According to rev-vdW-DF2, N4 Nb2 Ta1 Zr1 (space group P6̄m2) (remark: without LO-TO splitting) has a top zone-centre optical mode of 641 cm⁻¹.
According to PET-OMat-S (machine-learned potential), Al1 Ga1 N1 P1 (space group Pmm2) has an E_form of -0.51 eV per atom.
At the PET-OMat-S+D3(BJ) (machine-learned potential) level, Ca1 S2 Se1 Zn2 (space group P3m1) shows an E_form of -1.10 eV per atom.
According to r²SCAN, a 2D slab of Se1 Sn1 Te1 (remark: doubtful) has a workfunction of 5.07 eV.
According to HSE06@PBE, Mg4 S1 Se1 Te2 (space group P1) has a computed E_gap of 2.81 eV.
At the PBE+D3(BJ) level, Ge1 O8 Si3 (space group Cmmm) shows an E_form of -2.45 eV per atom.
According to GGA-PBEsol, Ag1 Ge1 Zr1 (space group I4/mmm) (uniaxial strain ε = +0.5% along [110]) has a mean strain normal to the load axis of -0.088 %.
According to GGA-PBE, Cr1 Ni1 Te2 (space group P3̄m1) has a magnetization M of 0.66 μB/atom.
According to PET-MAD-S 1.6 (machine-learned potential), Pd1 Si4 Ti3 (space group Pm) ((001) biaxial strain, ε = +1%) has an average volume per atom of 15.0 Å³ per atom.
At the PET-OMAD-S (machine-learned potential) level, Cu6 In1 Sn1 (space group P4/mmm) ((001) biaxial strain, ε = -1%) shows a strain energy Es of 0.972 meV/atom and a mean biaxial stress (tension positive) of -1.167 GPa.
At the PBE+D3(BJ) level, Mo1 O4 W1 (space group P6̄m2) shows a me* of 0.65 m_0.
According to HSE06@PBE, a sheet of GaS (on the lattice of GaSe) has a computed minimum direct band gap of 2.576 eV.
According to GFN1-xTB (tight binding), Ir1 O8 Ru3 (space group Cmmm) ((010) biaxial strain, ε = -1%) has an average volume per atom of 10.7 Å³ per atom.
At the PBE+D3(BJ) level, F4 I1 Sb1 (space group P4/nmm) shows an average volume per atom of 19.7 Å³ per atom.
According to vdW-DF-C09, Ni4B3 (space group C2/c) (-2% biaxial strain in the (100) plane) has an average volume per atom of 8.2 Å³ per atom. In the lab, unstrained Ni4B3 (C2/c) shows a volume of 8.52 Å³/atom (diffraction).
At the SevenNet-l3i5 (machine-learned potential) level, Ca2TeSeO6 (space group Pm) shows an average volume per atom of 15.0 Å³ per atom.